DFT results

crystal  space group  case  theory  remark  result  lab value
CaVO3  Cmcm  -  vdW-DF  doubtful: it includes the strain energy of another functional's geometry  ΔE_f -3.08 eV per atom  -
Ti2PbC  P63/mmc  -  DFT-PBE  -  DOS within ~0.2 eV of E_F 0.523 states/eV per atom  -
Zn4SbB3O10  Cm  -  HSE06@PBE  -  theoretical VBM–CBM gap 3.41 eV  -
HfTiO4  P-421m  ε_[100] = -0.5%, uniaxial  DFT-PBEsol  -  theoretical VBM–CBM gap 2.27 eV  HfTiO4 (orthorhombic, Pbcn): optical gap = 3.42 eV (film, annealed, indirect allowed transition, XPS Hf:Ti 0.38:0.62, optical absorption)
AuCuSn2  Pnnm  -  WC  -  V/N 20.9 A^3/atom  -
Y3LuO6  R3  (0001)-plane biaxial strain: +3.6%  DFT-PBE  -  lattice constant a 5.968 Å; lattice constant c 14.61 Å; volumetric mass density 5.943 g/cc; mean nearest-neighbour distance 2.274 Å; shortest Y nearest-neighbour distance 2.287 Å; largest Y–ligand distance in the first coordination shell 2.389 Å  -
InGaP2  P3m1  6 GPa  DFT-PBE  -  V/N 21.9 A^3/atom  -
ScAlO3  R32  4 GPa  DFT-PBEsol  -  lattice constant a 5.042 Å; lattice constant c 13.46 Å; volumetric mass density 4.032 g/cc; mean nearest-neighbour distance 1.943 Å; shortest Al nearest-neighbour distance 1.898 Å; largest Al–ligand distance in the first coordination shell 1.981 Å  ScAlO3 (perovskite, Pnma) at ambient pressure: density = 4.28 g/cm³
In5P4Sb  R3m  -  DFT-PBEsol  -  V/N 27.1 A^3/atom  -
CaTe  Fm-3m  with the lattice vectors of PbTe  LAK  -  theoretical lowest direct bandgap 3.269 eV  -
PtBi4  P4/nbm  -  DFT-PBE  without LO-TO splitting  highest phonon wavenumber at q = 0 (without LO–TO splitting) 101 cm⁻¹  -
Ga4PAs3  Amm2  -  DFT-r2SCAN  -  lattice constant a 3.970 Å; lattice parameter b 7.938 Å; lattice constant c 11.22 Å; volumetric mass density 5.023 g/cc; mean nearest-neighbour distance 2.409 Å; shortest P nearest-neighbour distance 2.384 Å  -
Mg8S5Se3  P3m1  -  DFT-PBEsol  -  V/N 23.8 A^3/atom  -
Ga3AlN3P  P3m1  -  DFT-PBE  -  ΔE_f -0.43 eV per atom  -
CdZnS2  P-4m2  with the lattice vectors of CdZnSe2  PET-MAD-S 1.6 (machine-learned potential)  -  Voigt–Reuss–Hill shear modulus 23.82 GPa; Hill Young's modulus E_H 57.77 GPa; single-crystal elastic constant C11 68.56 GPa; single-crystal elastic constant C12 7.76 GPa; single-crystal elastic constant C13 22.93 GPa; single-crystal elastic constant C33 57.11 GPa  -
LaPd5  P6/mmm  -  PW91  -  V/N 18.8 A^3/atom  volume = 17.97 Å³/atom (diffraction)